Simulation summary

AgSeTl (space group Pnma); r2SCAN meta-GGA; electronic contribution to the dielectric constant: 13.1; ionic permittivity: 30.4; index of refraction: 3.62; n_max − n_min: 0.247; reflectance R (hν < E_g): 0.321; α_el: 14.2 Å³ per formula unit
S4Te3Y4 (space group C2/m); HSE06 hybrid DFT; electronic contribution to the dielectric constant: 7.18; index of refraction: 2.68; n_max − n_min: 0.312; reflectance R (hν < E_g): 0.208; α_el: 48.6 Å³ per formula unit
HfLa2O5 (space group C2/c); HSE06 hybrid DFT; electronic contribution to the dielectric constant: 4.03; index of refraction: 2.01; n_max − n_min: 0.031; reflectance R (hν < E_g): 0.112; α_el: 14.6 Å³ per formula unit
AlCuIn4Se8 (space group P-42m); r2SCAN and r2SCAN+rVV10; electronic contribution to the dielectric constant: 7.63; ionic permittivity: 3.58; index of refraction: 2.76; n_max − n_min: 0.026; reflectance R (hν < E_g): 0.219; α_el: 61.8 Å³ per formula unit
Ba2HN (space group R-3m); r2SCAN meta-GGA; electronic contribution to the dielectric constant: 5.98; ionic permittivity: 69.3; index of refraction: 2.44; n_max − n_min: 0.142; reflectance R (hν < E_g): 0.176; α_el: 14.3 Å³ per formula unit
Pb2CrO5 (space group C2/m); r2SCAN meta-GGA; electronic contribution to the dielectric constant: 4.92; ionic permittivity: 20.2; index of refraction: 2.22; n_max − n_min: 0.153; reflectance R (hν < E_g): 0.143; α_el: 17.6 Å³ per formula unit; vs observed: refractive index 2.34 (phoenicochroite, single crystal, at 589 nm, least principal value)
Hg(NH2)Cl (space group Pmma); HSE06 hybrid DFT; electronic contribution to the dielectric constant: 3.44; index of refraction: 1.86; n_max − n_min: 0.162; reflectance R (hν < E_g): 0.090; α_el: 8.00 Å³ per formula unit
Cs2S2 (space group Immm); HSE06 hybrid DFT; electronic contribution to the dielectric constant: 2.90; index of refraction: 1.70; n_max − n_min: 0.081; reflectance R (hν < E_g): 0.068; α_el: 15.3 Å³ per formula unit
AgInSSe (space group Cc); r2SCAN and r2SCAN+rVV10; electronic contribution to the dielectric constant: 7.41; ionic permittivity: 3.08; index of refraction: 2.72; n_max − n_min: 0.058; reflectance R (hν < E_g): 0.214; α_el: 16.8 Å³ per formula unit
Sr(BrO3)2·H2O (space group C2/c); r2SCAN meta-GGA; electronic contribution to the dielectric constant: 2.92; ionic permittivity: 5.84; index of refraction: 1.71; n_max − n_min: 0.102; reflectance R (hν < E_g): 0.069; α_el: 14.7 Å³ per formula unit
Ca4P2Te (space group I-42d); r2SCAN and r2SCAN+rVV10; electronic contribution to the dielectric constant: 7.62; ionic permittivity: 10.5; index of refraction: 2.76; n_max − n_min: 0.016; reflectance R (hν < E_g): 0.219; α_el: 29.3 Å³ per formula unit
MgO6V2 (space group C2/c); r2SCAN meta-GGA; electronic contribution to the dielectric constant: 3.67; ionic permittivity: 4.62; index of refraction: 1.91; n_max − n_min: 0.265; reflectance R (hν < E_g): 0.099; α_el: 13.6 Å³ per formula unit
BrNO3 (space group P2_12_12_1); r2SCAN and r2SCAN+rVV10; electronic contribution to the dielectric constant: 3.52; ionic permittivity: 10.2; index of refraction: 1.88; n_max − n_min: 0.870; reflectance R (hν < E_g): 0.093; α_el: 8.32 Å³ per formula unit
orthorhombic inverse perovskite Ca3GeO (space group Pnma); r2SCAN meta-GGA; electronic contribution to the dielectric constant: 12.9; ionic permittivity: 16.2; index of refraction: 3.60; n_max − n_min: 0.012; reflectance R (hν < E_g): 0.319; α_el: 19.9 Å³ per formula unit
BaCa2WN4 (space group Pmn21); r2SCAN meta-GGA; electronic contribution to the dielectric constant: 4.83; ionic permittivity: 6.08; index of refraction: 2.20; n_max − n_min: 0.045; reflectance R (hν < E_g): 0.140; α_el: 19.7 Å³ per formula unit
perovskite F3MnNa; r2SCAN+U and HSE06; electronic contribution to the dielectric constant: 2.11; index of refraction: 1.45; n_max − n_min: 0.002; reflectance R (hν < E_g): 0.034; α_el: 4.08 Å³ per formula unit; highest polar longitudinal optical phonon frequency: 501 cm-1; vs observed: refractive index 1.425 (distorted perovskite, at 589 nm)
Cu2Se2SiTe2Zn (space group C2); HSE06 hybrid DFT; electronic contribution to the dielectric constant: 8.33; index of refraction: 2.89; n_max − n_min: 0.105; reflectance R (hν < E_g): 0.236; α_el: 32.2 Å³ per formula unit
AsO24P6Ta3 (space group R3); r2SCAN meta-GGA; electronic contribution to the dielectric constant: 3.24; ionic permittivity: 14.6; index of refraction: 1.80; n_max − n_min: 0.027; reflectance R (hν < E_g): 0.082; α_el: 49.3 Å³ per formula unit
CdSO4·H2O (space group P2_1/c); HSE06 hybrid DFT; electronic contribution to the dielectric constant: 2.60; index of refraction: 1.61; n_max − n_min: 0.061; reflectance R (hν < E_g): 0.055; α_el: 8.12 Å³ per formula unit; vs observed: refractive index 1.624 (powder, at 589 nm, middle principal value, grain immersion in white light)
H7LaMg2 (space group P4_12_12); HSE06 hybrid DFT; electronic contribution to the dielectric constant: 5.38; index of refraction: 2.32; n_max − n_min: 0.026; reflectance R (hν < E_g): 0.158; α_el: 13.6 Å³ per formula unit
Mg2TeSe (space group P3m1); r2SCAN and r2SCAN+rVV10; electronic contribution to the dielectric constant: 4.67; ionic permittivity: 2.49; index of refraction: 2.16; n_max − n_min: 0.024; reflectance R (hν < E_g): 0.135; α_el: 15.5 Å³ per formula unit
AgBi2CuO2Se2 (space group P-4m2); HSE06 hybrid DFT; electronic contribution to the dielectric constant: 10.4; index of refraction: 3.23; n_max − n_min: 0.176; reflectance R (hν < E_g): 0.278; α_el: 26.4 Å³ per formula unit
Zr2RuPdSb2 (space group I-42d); HSE06 hybrid DFT; electronic contribution to the dielectric constant: 15.5; index of refraction: 3.93; n_max − n_min: 0.026; reflectance R (hν < E_g): 0.353; α_el: 25.1 Å³ per formula unit
CrF5 (space group Pbcm); HSE06 hybrid DFT; electronic contribution to the dielectric constant: 2.53; index of refraction: 1.59; n_max − n_min: 0.040; reflectance R (hν < E_g): 0.052; α_el: 6.21 Å³ per formula unit
IrLi4O5 (space group P-1); HSE06 hybrid DFT; electronic contribution to the dielectric constant: 4.86; index of refraction: 2.21; n_max − n_min: 0.217; reflectance R (hν < E_g): 0.141; α_el: 11.8 Å³ per formula unit
AsBiSe3 (space group P2_1/m); r2SCAN and r2SCAN+rVV10 (remark: has imaginary modes); electronic contribution to the dielectric constant: 17.8; index of refraction: 4.22; n_max − n_min: 1.478; reflectance R (hν < E_g): 0.381; α_el: 27.1 Å³ per formula unit; highest polar longitudinal optical phonon frequency: 252 cm-1
lisitsynite (BKO6Si2); HSE06 hybrid DFT; electronic contribution to the dielectric constant: 2.41; index of refraction: 1.55; n_max − n_min: 0.001; reflectance R (hν < E_g): 0.047; α_el: 9.33 Å³ per formula unit; vs observed: refractive index 1.561 (at 589 nm, least principal value, immersion)
I6SnTh (space group P-31c); HSE06 hybrid DFT; electronic contribution to the dielectric constant: 5.46; index of refraction: 2.34; n_max − n_min: 0.046; reflectance R (hν < E_g): 0.160; α_el: 49.6 Å³ per formula unit
ullmannite-type IrSbSe (space group P213); r2SCAN meta-GGA; electronic contribution to the dielectric constant: 15.9; ionic permittivity: 4.51; index of refraction: 3.99; n_max − n_min: 0.000; reflectance R (hν < E_g): 0.359; α_el: 12.0 Å³ per formula unit
SrBON (space group P21/c); HSE06 hybrid DFT; electronic contribution to the dielectric constant: 3.40; index of refraction: 1.84; n_max − n_min: 0.125; reflectance R (hν < E_g): 0.088; α_el: 5.42 Å³ per formula unit
Sr(BH4)2 (space group Pbcn); r2SCAN meta-GGA; electronic contribution to the dielectric constant: 2.60; index of refraction: 1.61; n_max − n_min: 0.043; reflectance R (hν < E_g): 0.055; α_el: 9.24 Å³ per formula unit; highest polar longitudinal optical phonon frequency: 2450 cm-1
GeNiO6Te (space group P-31c); HSE06 hybrid DFT; electronic contribution to the dielectric constant: 3.84; index of refraction: 1.96; n_max − n_min: 0.144; reflectance R (hν < E_g): 0.105; α_el: 11.1 Å³ per formula unit